* orthorhombic BaBiO₂Br (space group Cmmm): HSE06 theoretical bandgap energy 3.77 eV
* orthorhombic lithium manganese(III) oxide (space group Pnma): r²SCAN+U+rVV10 largest local moment 3.29 μ_B, μ_0M_s 0.00 T, energy of the lowest non-ferromagnetic order relative to the ferromagnetic state -54 meV per magnetic atom; vs lab value: LiMnO2 (Pmmn): ordered moment 3.69 μB (for Mn, at 11 K, by neutron diffraction, on a powder)
* cubic thorium uranium osmium boride (ThUOs₆B₂) (space group Fm3̄m): r2SCAN theoretical bandgap energy 0.00 eV
* cubic barium rhodium arsenide (BaRhAs) (space group P2₁3): r2SCAN volume 24.9 A^3/atom
* cubic K2SnCl6 (space group Fm-3m): r²SCAN+rVV10 formation energy -1.79 eV atom⁻¹; vs lab value: formation enthalpy -1518 kJ/mol (single crystal, 298 K)
* hexagonal intermetallic ScZn₃ (space group P6₃/mmc): r2SCAN crystallographic density Dx 6.23 g/cm³, E_hull (compound itself excluded from the hull) 30 meV per atom, energy of cohesion 2.44 eV atom⁻¹, DOS(EF) 0.41 per eV per atom
* triclinic cesium lead bismuth fluoride (CsPbBiF₆) (space group P1̄): r2SCAN crystallographic density Dx 6.37 g/cm³, E_hull (compound itself excluded from the hull) 34 meV per atom, energy of cohesion 3.89 eV atom⁻¹
* tetragonal beryllium chromium oxide (Be₄CrO₅) (space group P4₂/mmc): PBE+U largest local moment 2.83 μ_B, μ_0M_s 0.00 T, energy of the lowest non-ferromagnetic order relative to the ferromagnetic state -457 meV per magnetic atom
* tetragonal manganese silicon nitride (space group I4̄2d): r2SCAN maximum altermagnetic spin splitting 0.30 eV, average altermagnetic spin splitting 0.054 eV, energy by which the lowest altermagnetic ordering is favored over its best non-AM competitor 170.7 meV per magnetic atom
* orthorhombic francium copper vanadium sulfide (FrCu₂VS₄) (space group Ama2): r²SCAN+rVV10 volume 23.9 A^3/atom
* L12 Zr₃Al: r2SCAN volume 21.0 A^3/atom; vs lab value: volume 21.18 Å³/atom (diffraction)
* cubic intermetallic CoBe₃ (space group Pm3̄n): r2SCAN net magnetic moment μ 0.00 Bohr magnetons per atom
* orthorhombic cesium gallium hydride (CsGaH₄) (space group Pnma): r2SCAN Bader charge on H -0.48 e
* CsCo2As2 (space group I4/mmm), compare: mixture: PBEsol against the same mixture ΔE vs. competing-phase mixture (PBEsol) -148 meV per atom
* tetragonal YbBi₂O₄I (space group P4/mmm): the free ion's multiplets μ_eff (free f ion, 300 K) 4.5 μ_B
* LiPt2NbS6 (space group P3m1): r²SCAN+rVV10 net magnetic moment μ 0.00 Bohr magnetons per atom